First-principles data

formula  space group  case  method  remark  computed band gap [eV]  experimental value
Fe<sub>3</sub>Co<sub>4</sub>Ni<sub>2</sub>Sn<sub>3</sub>  P-3m1  -  LDA  -  0.00  -
In2Ga3Al3N8  Pm  Pm order with 67% unlike pairs  HSE06@PBE  -  2.23  -
PbCaRu<sub>2</sub>O<sub>6</sub>  I-42m  under uniaxial strain of -3% in the [100] direction  PBE  -  0.00  -
rock-salt ZnO  Fm-3m  -  HSE06@PBE  -  2.59  ZnO (P63mc): band gap 3.2 eV (300 K)
Ga<sub>2</sub>AsBi  P3m1  -  PBEsol  -  0.00  -
wurtzite SiC  -  hexagonal wurtzite as starting point  HSE06  -  3.19  band gap 3.33 eV (2H, indirect, exciton gap)
CdHgZn<sub>2</sub>Se<sub>4</sub>  P3m1  -  HSE06@PBE  -  0.88  -
Li<sub>4</sub>NbO<sub>4</sub>  I4/m  -  r²SCAN+rVV10  -  0.00  -
Sc2Ge2S5  P-3m1  -  rev-vdW-DF2  -  0.97  -
SnO<sub>2</sub>  P6<sub>2</sub>22  -  PBE+D3  -  1.84  SnO2 (rutile, P42/mnm): band gap 3.8 eV (powder, UV-vis-NIR diffuse reflectance)
TiSnS<sub>4</sub>  P-3m1  -1.6% (0001) biaxial strain  GW (G0W0@PBE)  -  1.03  -
PbTiO<sub>3</sub>  Amm2  -  GW (G0W0@PBE)  -  3.97  -
BaSrZr<sub>2</sub>O<sub>6</sub>  Fm-3m  -  PBEsol  -  3.21  -
Sn<sub>2</sub>Ge<sub>2</sub>Se<sub>3</sub>Te  Pm  +1.5% (001) biaxial strain  rev-vdW-DF2  -  0.55  -
LaGeAs  I-4m2  -  r²SCAN+SOC  -  0.00  -
HfZrAl<sub>3</sub>C<sub>4</sub>  P-6m2  -  PBEsol  -  0.00  -
As<sub>2</sub>O<sub>3</sub>  Pccn  -  HSE03  -  3.77  As2O3 (phase not stated): band gap 4.0 eV
ScBi<sub>2</sub>FeO<sub>6</sub>  R3  -  PBE  not the ground state  1.12  -
SnGe5Si10  P1  -  PBE  -  0.45  -
PbZnSTe  P4/mmm  at 1.5 GPa  SCAN  -  0.00  -
B20 RuSi  -  -  HSE06@PBE  -  0.53  band gap 0.26 eV (electrical transport)
HfTiC<sub>2</sub>  R-3m  -2.25% (0001) biaxial strain  PBE  -  0.00  -
Li2NbBiO6  R3  +2.4% biaxial strain in the (0001) plane  PBEsol  doubtful: the gap is so narrow that the bands may be crossed or inverted  0.13  -
hexagonal close-packed Pd  -  at 4.5 GPa  LDA (VWN)  -  0.00  Pd (phase not stated) at ambient pressure: band gap 0 eV (a metal, no gap)